| crystal | symmetry | system | method | remark | V/N [A^3/atom] | measured |
|---|---|---|---|---|---|---|
| Ga2AlAs3 | P3m1 | -2.4% biaxial strain in the (10-10) plane | GFN1-xTB (tight binding) | - | 23 | - |
| cubic perovskite BaRuO3 | Pm-3m | at 4 GPa | PBE | doubtful | 13 | BaRuO3 (R-3m) at ambient pressure: volume = 13.78 Å³/atom (diffraction) |
| monoclinic Cu4Al3 | #12 | - | PBEsol | - | 13 | - |
| monoclinic ordered Hf1.5Zr1.5CN | #6 | - | PET-OMAD-S (machine-learned potential) | - | 14 | - |
| tetragonal Mn6RuPtN2 | #123 | - | SevenNet-0 (machine-learned potential) | - | 11 | - |
| monoclinic Bi4SbO4I | #12 | - | r2SCAN | - | 21 | - |
| V2AlC MAX phase | P63/mmc | - | LDA | - | 11 | - |
| orthorhombic ZrSi2CGe2 | #44 | - | r2SCAN | - | 19 | - |
| rhombohedral CdTiSb2 | #160 | - | PET-OMAD-S (machine-learned potential) | - | 26 | - |
| tetragonal MnFeNi6 | #123 | (001) biaxial strain, ε = -2% | PET-OMat-S (machine-learned potential) | - | 11 | - |
| La2NiSiS6 | P4/mmm | at 5 GPa | PBEsol | - | 18 | - |
| tetragonal GdNi2B2C | #139 | - | PBEsol | - | 11 | - |